Simulation summary

* orthorhombic CrI₂ (chromium(II) iodide) (Cmc2₁), two-dimensional crystal, number of layers: 1: LDA (remark: doubtful: it relaxed to a cell whose proportions differ from the given one's by over 8%) highest spin magnetic moment among all atomic sites 3.905 Bohr magnetons
* M'-yttrium tantalate, tungsten at the tantalum position, 1/4 substitution: PBEsol (remark: doubtful) highest spin magnetic moment among all atomic sites 0.682 Bohr magnetons
* tetragonal MnNaAs (P4/nmm): r²SCAN highest spin magnetic moment among all atomic sites 3.828 Bohr magnetons; vs measured: ordered moment 4 μB (tetragonal Cu2Sb-type, powder, for Mn, neutron diffraction)
* AlFeP2S6, sheet: PBEsol highest spin magnetic moment among all atomic sites 2.664 Bohr magnetons
* trigonal FeMnTe₂ (P3̄m1): RPBE highest spin magnetic moment among all atomic sites 3.704 Bohr magnetons
* tetragonal NiFeLi₂O₄ (I4̄m2): LDA highest spin magnetic moment among all atomic sites 2.625 Bohr magnetons
* CrI3, sheet: r²SCAN highest spin magnetic moment among all atomic sites 2.959 Bohr magnetons
* Cu2ZnSnSe4 (I-42m), I substituting for Se, 1 in 20: r2SCAN0 highest spin magnetic moment among all atomic sites 0.058 Bohr magnetons
* rhombohedral LaCeH₄ (R3̄m): PBEsol highest spin magnetic moment among all atomic sites 0.719 Bohr magnetons
* KTlCr2F6 (Fm-3m): PBEsol highest spin magnetic moment among all atomic sites 3.184 Bohr magnetons
* tetragonal BaZrO₃ (barium zirconate) (I4/mcm), nitrogen at the oxygen position (site 2 of 2), doped with 16.7% nitrogen: PBEsol (remark: doubtful) highest spin magnetic moment among all atomic sites 0.630 Bohr magnetons
* trigonal VTeSe (P3m1), two-dimensional crystal, number of layers: 1: LDA highest spin magnetic moment among all atomic sites 0.571 Bohr magnetons